Computed values

| Compound | Symmetry | System | measured | Theory | Volume per atom [Å³/atom] |
|---|---|---|---|---|---|
| ZnAlSbTe | R3m | under uniaxial strain of +1% in the [1-100] direction | - | PBEsol | 28.7 |
| Mg2YZn4 | I4/mmm | - | - | r²SCAN+rVV10+SOC | 18.0 |
| Rb4HCl3 | Cmmm | external pressure of 6 GPa | - | LDA | 25.7 |
| LaCoPoO6 | P312 | - | - | r²SCAN | 13.6 |
| Sr2AgAuNi2Si4 | C222 | - | - | PBEsol | 17.7 |
| MoIr2 | Cmcm | - | - | SevenNet-l3i5 (machine-learned potential) | 15.0 |
| Fe2CuAl3 | P4/mmm | under uniaxial strain of -0.75% in the [110] direction | - | PET-OMat-S (machine-learned potential) | 12.2 |
| CaNb2O6 | C2/m | +1% biaxial strain in the (001) plane | unstrained CaNb2O6 (Pbcn): volume 12.41 Å³/atom (diffraction) | LDA | 13.6 |